Hf2Fe (Fd-3m): calculated and measured properties

Volume
- calculated, r2SCAN: 18.25 Å³/atom
- measured: 18.29 Å³/atom (diffraction)